Calculated properties

At the PBE level, CdHgSe2 in P-4m2 (-1.5% biaxial strain in the (001) plane) shows a lattice constant a of 4.349 Å, a unit cell dimension c of 6.354 Å, a calculated density of 6.507 g/cm³, an avg. NN distance r_NN of 2.687 Å, a minimum first-shell coordination distance d_min of Se of 2.681 Å and a largest Se–ligand distance in the first coordination shell of 2.705 Å. At the PBE+D4 level, w-boron nitride in P63mc (-1.2% biaxial strain parallel to (0001)) shows a theoretical direct band gap of 8.329 eV. As measured, BN (hexagonal layered, P63/mmc) has a smallest direct gap of 6.36 eV (film, 300 K, photocurrent excitation spectroscopy). At the LAK level, VSnGe2 in P-4m2 (using the SnSiGe2 cell parameters) shows a D(E) averaged from about 0.2 eV below to about 0.2 eV above E_F of 0.473 states/eV per atom, an average Fermi velocity of 2.683 10⁵ m/s, an electron spin polarization in an energy window around E_F of 84.34 % and a maximum spin magnetic moment on a single atom of 1.338 Bohr magnetons. At the MACE-MPA-0 (machine-learned potential) level, RhNiCuAl in P4mm (remark: doubtful: it relaxed to a cell whose proportions differ from the given one's by over 8%) shows a lowest q = 0 optical phonon frequency ν_opt (minus sign if imaginary) of 158.2 1/cm. According to GFN1-xTB (tight binding), Ga6ZnSiN8 in P-42m ([110]–[001] shear strain: +3.6%) has an E_strained − E_unstrained of 3.060 meV atom⁻¹ and a shear stress component of 2.134 GPa. According to PBEsol, Mo2SbS2 in P21/m has an atomic volume of 18 Å3/atom. As measured, Mo2SbS2 (P21/m) has a volume of 18.68 Å³/atom (diffraction). At the BLYP level, rock-salt hafnium(III) nitride in Fm-3m shows a D(E) averaged from about 0.2 eV below to about 0.2 eV above E_F of 0.328 states/eV per atom and an average Fermi velocity of 10.28 10⁵ m/s. At the PBEsol level, PbFCl-type BaFI (+0.8% [100] uniaxial strain) shows a unit cell dimension c of 7.836 Å, a calculated density of 5.642 g/cm³, an avg. NN distance r_NN of 2.956 Å, a minimum first-shell coordination distance d_min of Ba of 2.657 Å, a largest Ba–ligand distance in the first coordination shell of 2.674 Å and a mean strain normal to the load axis of -0.315 %. In experiments on BaFI (P4/nmm), the density is 5.45 g/cm³ (Eu-doped). In experiments on unstrained BaFI (PbFCl type, P4/nmm), a = 4.654, c = 7.962 Å (single crystal, X-ray diffraction). According to EAM (force field), Ni6PtPd in P4/mmm has a shear modulus (VRH average) of 67.82 GPa, a VRH Young's modulus of 181.9 GPa, a C11 of 242.5 GPa, a C12 of 166.6 GPa, a C13 of 164.6 GPa and a C33 of 239.9 GPa. According to PET-MAD-S 1.6 (machine-learned potential), AlIn2SbAs2 in I-4m2 has an E_f of -0.4 eV atom⁻¹. According to PBE, Pt2GeSi in Pmma (+3% biaxial strain parallel to (001)) has a lattice constant a of 5.122 Å, a b lattice parameter of 5.128 Å, a unit cell dimension c of 4.961 Å, a calculated density of 12.51 g/cm³, an avg. NN distance r_NN of 2.466 Å and a minimum first-shell coordination distance d_min of Ge of 2.464 Å. According to PBE+U, Ni3Na2RbF9 in P63/mmc has an atomic volume of 14 Å3/atom.